Calculated properties

At the r²SCAN level, Sr$_3$Sn$_2$ in P4$_3$2$_1$2 shows an effective mass of electrons in the (001) plane of 0.50 m_e and an electron m* (∥ c) of 0.59 m_e. According to r²SCAN, Pt8As in I4/mmm has a plasma frequency ω$_p$ of 4.91 eV, a root-mean-square Fermi velocity of 3.65 ×10⁵ m/s, a ρλ of 8.26 ×10⁻¹⁶ Ω m², a lowest Drude plasma frequency of 4.74 eV, a max. plasma freq. of 5.24 eV and a ρλ along the most favorable axis of 7.44 ×10⁻¹⁶ Ω m². At the HSE06 level, C$_{16}$H$_{10}$AgClN$_4$O$_6$ in P$\bar{1}$ shows a computed smallest direct band-gap energy E$_g$,dir of 3.51 eV and a computed energy gap including spin-orbit interaction of 3.46 eV. In the lab, LaCuSe2 (P21/c) shows a volume of 23.06 Å³/atom (diffraction). According to r2SCAN+rVV10, LaCuSe$_2$ in P2/m has a cell volume per atom of 25.4 Å³ per atom. According to r²SCAN, Nb4AlC2As in P-6m2 has a C$_{11}$ of 327 GPa, a C$_{12}$ of 89.8 GPa, a C$_{13}$ of 148 GPa, a C$_{33}$ of 302 GPa and a C$_{44}$ of 160 GPa. According to r²SCAN, CeOsP$_2$ in R$\bar{3}$m has an effective mass of electrons in the (001) plane of 2.5 m_e and an electron m* (∥ c) of 2.7 m_e. According to r2SCAN+rVV10, Cs$_5$Cr$_2$S$_6$ in P1 has a saturation magnetisation μ_0M_s of 0.053 T. At the r²SCAN level, Na$_6$MgO$_4$ in P6$_3$mc shows an energy separation between the two highest valence bands of 0.00 eV. At the r2SCAN+rVV10 level, C$_7$H$_6$ClN$_5$Zn in Cc shows a number of 1s electrons per hydrogen atom in filled states of 0.7, an occupied H 1s band center relative to the valence band maximum of -5.39 eV, a number of 3p electrons per chlorine atom in filled states of 5.7 and an occupied Cl 3p band center relative to the valence band maximum of -0.96 eV. At the r2SCAN+rVV10 level, CsTlOsO$_4$ in I$\bar{4}$ shows a minimum Os–O interatomic distance of 1.78 angstrom, a minimum Tl–O interatomic distance of 2.68 angstrom and a minimum Cs–O interatomic distance of 3.00 angstrom. According to r²SCAN, Ag$_8$Zn$_3$In$_2$ in P2/m has an Ag 4d projected DOS at the Fermi level (states/eV per Ag atom) of 0.044, a Zn 3d projected DOS at the Fermi level (states/eV per Zn atom) of 0.005, an In 5s projected DOS at the Fermi level (states/eV per In atom) of 0.10 and an In 5p projected DOS at the Fermi level (states/eV per In atom) of 0.49. According to r²SCAN, CaMg9Zn3 in C2/m has a plasma frequency ω$_p$ of 5.04 eV, a root-mean-square Fermi velocity of 7.63 ×10⁵ m/s, a ρλ of 15.9 ×10⁻¹⁶ Ω m², a lowest Drude plasma frequency of 4.69 eV, a max. plasma freq. of 5.57 eV and a ρλ along the most favorable axis of 13.8 ×10⁻¹⁶ Ω m². At the r2SCAN shifted to the HSE06 gap level, Hf$_2$ON$_2$ in P2$_1$/c shows a refractive index in the long-wavelength limit of 2.62, an optical dielectric constant of 6.84, an index of refraction at 589 nm of 2.73, a birefringence Δn at long wavelengths of 0.131, a Δn(589 nm) of 0.148 and an Abbe coefficient of 19. According to r²SCAN, BaSr$_3$Mg$_4$ in P4/mmm has a heat of formation of -0.05 eV per atom. According to r²SCAN, Cu$_3$Ag in C2/m has a plasma frequency ω$_p$ of 8.13 eV, a root-mean-square Fermi velocity of 10.8 ×10⁵ m/s, a ρλ of 8.27 ×10⁻¹⁶ Ω m², a lowest Drude plasma frequency of 7.85 eV, a max. plasma freq. of 8.40 eV and a ρλ along the most favorable axis of 7.50 ×10⁻¹⁶ Ω m². According to r²SCAN, Ac$_2$MgHfS$_6$ in P2$_1$/c has an E_above_hull of 0.0 meV atom⁻¹, a cohesive energy E$_c$ of 5.48 eV per atom, a density of 5.93 g cm⁻³ and a SOC-corrected formation energy of -2.193 eV per atom. According to r2SCAN+rVV10, BiGe5Te4 in I4/mmm has a reflectance (λ = 450 nm) of 84 %, a reflectance (λ = 550 nm) of 82 %, a reflectance (λ = 633 nm) of 83 % and a reflectance (λ = 650 nm) of 83 %. At the r²SCAN level, LaIr$_2$Al$_9$ in I4$_1$/amd shows a La 5d projected DOS at the Fermi level (states/eV per La atom) of 0.64, a La 4f projected DOS at the Fermi level (states/eV per La atom) of 0.17, an Ir 5d projected DOS at the Fermi level (states/eV per Ir atom) of 0.30 and an Al 3p projected DOS at the Fermi level (states/eV per Al atom) of 0.22. At the r²SCAN level, BaRhPF in P4/nmm shows a transport spin polarization of 28 %. According to HSE06, Sr2In3PaSe6 in C2/m has a computed smallest direct band-gap energy E$_g$,dir of 1.79 eV, a computed energy gap including spin-orbit interaction of 1.62 eV and a computed E$_g$^dir (with SOC) of 1.70 eV. According to r2SCAN+rVV10, MgGa$_2$TeSe$_6$ in C2/c has an electric field gradient V$_{zz}$ at Mg of -0.90 ×10²¹ V/m², a magnesium electric field gradient (EFG) asymmetry parameter of 0.07, a magnitude of e²qQ/h at the Mg site of 4.34 MHz, a highest pure quadrupole resonance frequency of magnesium of 1.30 MHz, an electric field gradient V$_{zz}$ at Ga of 4.97 ×10²¹ V/m² and a gallium electric field gradient (EFG) asymmetry parameter of 0.43. According to r²SCAN, BaSr$_2$LaPd in P4/mmm has a real dielectric function ε$_1$(633 nm) of -4.7 and an Im(ε) at 633 nm of 11. According to r2SCAN shifted to the HSE06 gap, Y$_{12}$Si$_5$S$_{28}$ in P1 has a computed energy difference ΔE (absorption onset minus band gap) of 0.27 eV, an E$_{onset}$ (direct absorption, α = 10/μm) of 3.72 eV, a direct contribution to the absorption coefficient at 589 nm of 0.00 per μm and a theoretical maximum power conversion efficiency of a 0.5 μm thick solar cell from direct absorption of 4.9 %. According to r2SCAN+rVV10, NdSBr in P2$_1$/c (remark: 4f levels left out) has a dE_g/dP of -56.7 meV/GPa, a computed change in band gap per unit volumetric strain of 2.43 eV and a modulus of hydrostatic compression of 42.9 GPa.